{"formula": "RhCo4Ni", "sg": "Cm", "xc": "PW91", "density of states N(E) averaged over approximately EF ± 0.2 eV [states/eV per atom]": 0.972, "electron spin polarization in an energy window around EF [%]": -55.76, "maximum atom-resolved spin moment [Bohr magnetons]": 1.743}
{"formula": "MoWTa", "sg": "Fmm2, orthorhombic", "case": "+1.6% isotropic strain within the (001) plane", "xc": "GGA-PBEsol", "computed bandgap [eV]": 0.0}
{"formula": "AlSb", "sg": "F-43m", "xc": "r²SCAN", "average electron effective mass [mₑ]": 0.31, "experiment": "electron mass = 0.39 m_e (zincblende, X minimum)"}
{"formula": "NbN", "sg": "Fm-3m, cubic", "xc": "r²SCAN", "density of states N(E) averaged over approximately EF ± 0.2 eV [states/eV per atom]": 0.474, "⟨vF⟩ [10⁵ m/s]": 8.501, "total energy with respect to the WC structure type [meV atom⁻¹]": 227.2}
{"formula": "W2Mo2S7Se", "sg": "Pm", "case": "-1% biaxial strain in the (001) plane", "xc": "PBE+D3(BJ)", "remark": "doubtful", "average electron effective mass [mₑ]": 0.62}
{"formula": "GaAlO3", "sg": "R3c", "case": "-0.8% biaxial strain in the (0001) plane", "xc": "MACE-MPA-0 (machine-learned potential)", "energy relative to the unstrained structure [meV atom⁻¹]": 1.868, "mean in-plane stress σ∥ (positive = tensile) [GPa]": -4.061}
{"formula": "C15 Co2Ti", "sg": "Fd-3m, cubic", "xc": "GGA-PBEsol", "magnetic moment [μB/atom]": 0.0}
{"formula": "Cd2AsF", "sg": "P-6m2", "xc": "SevenNet-0 (machine-learned potential)", "volume [Å³/atom]": 24}
{"formula": "CuCo", "sg": "R-3m, rhombohedral", "xc": "LDA", "remark": "doubtful: it includes the strain energy of another functional's geometry", "ΔEf [eV/atom]": 0.2}
{"formula": "ZrPt3Si3Ge", "sg": "Pm", "xc": "GGA-PBEsol", "volume [Å³/atom]": 16}
{"formula": "ReW3S8", "sg": "Pmm2, orthorhombic", "xc": "PBE+D3(BJ)", "volume [Å³/atom]": 17}
{"formula": "TiIr3O8", "sg": "Cmmm", "case": "+1% uniaxial strain along [001]", "xc": "SevenNet-0 (machine-learned potential)", "volume [Å³/atom]": 11}
{"formula": "Sn2Al2FeMn", "sg": "P-4m2, tetragonal", "case": "-3.6% isotropic strain within the (001) plane", "xc": "GGA-PBEsol", "density of states N(E) averaged over approximately EF ± 0.2 eV [states/eV per atom]": 0.633, "electron spin polarization in an energy window around EF [%]": -42.78, "maximum atom-resolved spin moment [Bohr magnetons]": 1.991, "energy relative to the unstrained structure [meV atom⁻¹]": 33.69, "mean in-plane stress σ∥ (positive = tensile) [GPa]": -9.658}
{"formula": "InTe-II", "xc": "GGA-PBEsol", "volume [Å³/atom]": 29, "experiment": "volume = 29.22 Å³/atom (diffraction)"}
{"formula": "hexagonal MgB2", "xc": "GGA-PBE", "softest optical mode frequency at q = 0 (negative if unstable) [cm-1]": 332.4}
{"formula": "cubic perovskite CdRbCl3", "xc": "PW91", "bulk modulus K [GPa]": 31}
{"formula": "PbCd3S4", "sg": "Cmmm, orthorhombic", "xc": "GGA-PBEsol", "ρ [g/cm^3]": 6.607, "mean nearest-neighbour (NN) spacing [Å]": 2.714, "cell parameter a [Å]": 7.825, "cell length b [Å]": 11.04, "length of lattice vector c [Å]": 3.916, "mean distance d_avg of the 2 nearest atoms from the Pb site [Å]": 2.858}
{"formula": "1T-HfSe2", "case": "applied [11-20]–[0001] shear of +1.5%", "xc": "PBE+D3(BJ)", "energy relative to the unstrained structure [meV atom⁻¹]": 0.243, "σ_shear [GPa]": 0.219}
{"formula": "InAl2Sb3", "sg": "P3m1", "xc": "r²SCAN", "volume [Å³/atom]": 31}
{"formula": "ordered Ru2Ge0.5Si0.5", "sg": "P-6, hexagonal", "xc": "PET-OMat-S (machine-learned potential)", "remark": "without LO-TO splitting", "top zone-centre optical mode [cm-1]": 438}
{"formula": "ordered In0.5Ga0.5N", "sg": "Cm, monoclinic", "xc": "GGA-PBE", "cell parameter a [Å]": 12.49, "cell length b [Å]": 3.390, "length of lattice vector c [Å]": 5.911, "ρ [g/cm^3]": 6.380, "mean nearest-neighbour (NN) spacing [Å]": 2.024, "angle β between the conventional lattice vectors a and c [degrees]": 117.8}
{"formula": "Li2N2S3O3", "sg": "C2", "case": "+2% uniaxial strain along [100]", "xc": "PET-OMat-S (machine-learned potential)", "volume [Å³/atom]": 15}
{"formula": "SnZrP2Cl2", "case": "atomically thin sheet", "xc": "LDA", "computed bandgap [eV]": 0.3}
{"formula": "Sr2HfPbO6", "sg": "Fm-3m", "case": "at 5 GPa", "xc": "GGA-PBEsol", "volume [Å³/atom]": 14}
{"formula": "WNbN2Cl2", "sg": "Cm, monoclinic", "xc": "PBE+D3(BJ)", "volume [Å³/atom]": 15}
{"formula": "YF", "case": "atomically thin sheet", "xc": "WC", "workfunction [eV]": 3.1}
{"formula": "GeZn2O3", "sg": "C2", "xc": "MACE-MPA-0 (machine-learned potential)", "softest optical mode frequency at q = 0 (negative if unstable) [cm-1]": 86.02}
{"formula": "AlBaGe", "sg": "P-6m2, hexagonal", "xc": "GGA-PBE", "density of states N(E) averaged over approximately EF ± 0.2 eV [states/eV per atom]": 0.549, "⟨vF⟩ [10⁵ m/s]": 4.522}
{"formula": "Bi4O3Se3", "case": "atomically thin sheet", "xc": "GGA-PBE", "ionization potential [eV]": 5.8}
{"formula": "Mo4S3Te5", "sg": "Cm", "xc": "rVV10", "computed bandgap [eV]": 0.5}
{"formula": "Ga2SeS", "sg": "P3m1", "case": "P3m1 order with 0% unlike pairs", "xc": "PET-OMAD-S+D3(BJ) (machine-learned potential)", "volume [Å³/atom]": 21}
{"formula": "HfNiSi2", "sg": "Pmn21", "case": "+1% biaxial strain in the (001) plane", "xc": "GGA-PBEsol", "density of states N(E) averaged over approximately EF ± 0.2 eV [states/eV per atom]": 0.295, "energy relative to the unstrained structure [meV atom⁻¹]": 2.641, "mean in-plane stress σ∥ (positive = tensile) [GPa]": 3.060}